{"compound": "LaThTaO₆", "space_group": "Cc", "method": "HSE06", "theoretical band gap [eV]": 5.5}
{"compound": "BaBO₂Cl", "space_group": "P2₁", "method": "HSE06", "theoretical band gap [eV]": 7.1}
{"compound": "lutetium(III) selenide", "space_group": "Pnma", "method": "HSE06", "theoretical band gap [eV]": 1.4}
{"compound": "ScFeC", "space_group": "P6̄2m", "method": "PBE", "theoretical band gap [eV]": 0.0}
{"compound": "Rb4PdSn4", "space_group": "C2/c", "method": "PBE", "theoretical band gap [eV]": 0.6}
{"compound": "BaPdS₂", "space_group": "Cmcm", "method": "HSE06", "theoretical band gap [eV]": 1.2}
{"compound": "Ti2SiTe2", "space_group": "R-3m", "method": "PBE", "theoretical band gap [eV]": 0.0}
{"compound": "La3BeScS7", "space_group": "P63", "method": "HSE06", "theoretical band gap [eV]": 2.0}
{"compound": "LuAgS2", "space_group": "R-3m", "method": "HSE06", "theoretical band gap [eV]": 3.1}
{"compound": "Al3B2P5O20", "space_group": "P1", "method": "HSE06", "theoretical band gap [eV]": 8.2}
{"compound": "Cs₃KHgSe₃", "space_group": "P31c", "method": "r²SCAN+rVV10", "theoretical band gap [eV]": 2.0}
{"compound": "SnP₂S₆", "space_group": "C2", "method": "HSE06+D3", "theoretical band gap [eV]": 2.2, "expt.": "SnP2S6 (layered rhombohedral R3): band gap 2.3 eV (single crystal, UV-Vis-NIR transmission)"}